DFT results

crystal  space group  case  experiment  method  remark  result
ordered Ga0.2Al0.8As  Cm  uniaxial [001] strain of -1%  -  DFT-PBEsol  -  calculated E_g^dir 1.508 eV
HfN  P63/mmc  -  -  DFT-PBE  doubtful: the k-mesh, or the interpolation on it, may be too coarse  electronic DOS in a window of about ±0.2 eV centered on the Fermi energy 0.258 states/eV per atom; avg. Fermi velocity v_F 5.227 10⁵ m/s
ordered Sn0.5Si0.5O2  Cmmm  ε_biax = +1.6% in the (100) plane, all other strains zero  -  DFT-PBE  -  ⟨d_NN⟩ 1.869 Å; d_min(Sn–first shell) 2.050 Å; maximum first-shell bond length around tin 2.143 Å
ordered Ge0.25Si0.75O2  Immm  -1.5% (001) biaxial strain  -  DFT-PBEsol  -  elastic strain energy 10.10 meV per atom; mean biaxial stress (tension positive) -12.87 GPa
Li4LaNbN4  P2/m  -  -  HSE03  -  calculated VBM–CBM gap 1.60 eV
vanadium dioxide(B)  -  uniaxial [100] strain of -3%  VO2 (C2/m): a = 12.093, b = 3.702, c = 6.433 Å (on the paper's own axes); unstrained VO2 (VO2(B), C2/m): density 4.05 g/cm³  DFT-PBEsol  -  a-axis lattice constant 11.52 Å; lattice parameter b 3.736 Å; lattice parameter c 6.378 Å; volumetric mass density 4.183 g/cm^3; ⟨d_NN⟩ 1.805 Å; d_min(O–first shell) 1.696 Å
WSnTe4  P3m1  external pressure of 4.5 GPa  -  rev-vdW-DF2  -  relative volume change -10.29 %
Mn2HgSn  Pmmm  -  -  DFT-PBE  not the ground state; without LO-TO splitting  highest Γ-point phonon frequency 175 cm-1
BaFCl  P4/nmm  +2.25% (001) biaxial strain  -  DFT-PBEsol  -  reciprocal of the direction-averaged inverse hole effective mass 1.388 m_e; elastic strain energy 3.619 meV per atom; mean biaxial stress (tension positive) 1.222 GPa
Cu3Fe3SSe5  P3m1  +3% biaxial strain in the (0001) plane, other dimensions held  -  rev-vdW-DF2  -  calculated VBM–CBM gap 0.00 eV
ordered Sn0.25Si0.75  P-4m2  at the lattice parameters of GeSi3  -  MACE-MPA-0 (machine-learned potential)  -  K_0 127 GPa
HfVRe  Imma  -  -  PET-MAD-S 1.6 (machine-learned potential)  -  frequency of the lowest Γ-point optical mode (negative values denote imaginary frequencies) 117.7 cm-1